Calculated properties

Within r²SCAN, Zn₉In₃Ga₂ in Immm, No. 71 is found to have an atomic volume of 17.7 Å³/atom.
Within r²SCAN+rVV10, RbCuHfTe₂Se in Cmcm, No. 63 is found to have an atomic volume of 27.7 Å³/atom.
Within r²SCAN, RbInZrF6 in P-31c is found to have an atomic volume of 18.4 Å³/atom.
IrPd₃Ga₄ in R3, No. 146 was studied in r²SCAN, where its atomic volume equals 14.6 Å³/atom.
HgNi₂S₃ in P3̄m1, No. 164 was studied in r²SCAN, where its atomic volume equals 16.9 Å³/atom.
Within r²SCAN, Sr₄Ag₅Zn₂ in P2/m, No. 10 is found to have an atomic volume of 26.9 Å³/atom.
Within r²SCAN, Th5AsS4 in Immm is found to have an atomic volume of 24.2 Å³/atom.
Within r²SCAN, SrCa₂PdN in P4/mmm, No. 123 is found to have an atomic volume of 23.5 Å³/atom.
Within r²SCAN, Sc₂RhCu in Fm3̄m, No. 225 is found to have an atomic volume of 16.8 Å³/atom.
Li₂ZnSn in Fm3̄m, No. 225 was studied in r²SCAN, where its atomic volume equals 16.7 Å³/atom. In experiments on Li2ZnSn (Fm-3m), the volume is 18.38 Å³/atom (diffraction).
YInSn in Cmcm, No. 63 was studied in r²SCAN, where its atomic volume equals 26.1 Å³/atom.
Within r²SCAN, YTiP in Pnma, No. 62 is found to have an atomic volume of 19.0 Å³/atom.
Ca3La3Sn4 in Amm2 was studied in r²SCAN, where its atomic volume equals 32.5 Å³/atom.
Within r²SCAN, ordered Hf₁.₅Ti₀.₅SnC in P3m1, No. 156 is found to have an atomic volume of 16.7 Å³/atom.
BaAu₄Al₈Ge in P4mm, No. 99 was studied in r²SCAN, where its atomic volume equals 19.6 Å³/atom.
Within r²SCAN, ThB2O5 in C2/c is found to have an atomic volume of 12.7 Å³/atom. As measured, it has a volume of 12.59 Å³/atom (diffraction).
Sn(PO₄)(OH) in P1̄, No. 2 was studied in r²SCAN, where its atomic volume equals 11.6 Å³/atom.
KBa₄Bi₃O in I4/mcm, No. 140 was studied in r²SCAN+rVV10, where its atomic volume equals 37.5 Å³/atom. In experiments on KBa4Bi3O (I4/mcm), the volume is 37.22 Å³/atom (293 K, diffraction).
La₇AsN₅ in Cmcm, No. 63 was studied in r²SCAN, where its atomic volume equals 20.9 Å³/atom.
Within r²SCAN, SrAu₅Al₂ in Immm, No. 71 is found to have an atomic volume of 20.3 Å³/atom.
Within r²SCAN+rVV10, HgZrI₂ in R3m, No. 160 is found to have an atomic volume of 33.0 Å³/atom.
Within r²SCAN+rVV10, CaLa₃Se₄ in Pm3̄m, No. 221 is found to have an atomic volume of 27.7 Å³/atom.
CaYNiS3 in Cmcm was studied in r²SCAN, where its atomic volume equals 20.4 Å³/atom.
Na3Pb2NbS6 in C2/m was studied in r²SCAN, where its atomic volume equals 22.9 Å³/atom.
Within r²SCAN+rVV10, GaSnSe in R3̄m, No. 166 is found to have an atomic volume of 28.1 Å³/atom.
Within r²SCAN+rVV10, Ag₆RhCl₁₂ in R3̄, No. 148 is found to have an atomic volume of 22.3 Å³/atom.
Tl2Co3Br8 in C2/m was studied in r²SCAN+U+rVV10, where its atomic volume equals 29.6 Å³/atom.
Within r²SCAN+rVV10, Na₃PdBr₆ in R3̄, No. 148 is found to have an atomic volume of 27.7 Å³/atom.
Ag₅Au₄Ge in P4/mmm, No. 123 was studied in r²SCAN, where its atomic volume equals 17.5 Å³/atom.
TaFeRuZn in F4̄3m, No. 216 was studied in r²SCAN, where its atomic volume equals 14.0 Å³/atom.
TiMnCoPt in Pmmm, No. 47 was studied in r²SCAN, where its atomic volume equals 13.9 Å³/atom.
Within r²SCAN+rVV10, RbCdSbI6 in P312 is found to have an atomic volume of 44.6 Å³/atom.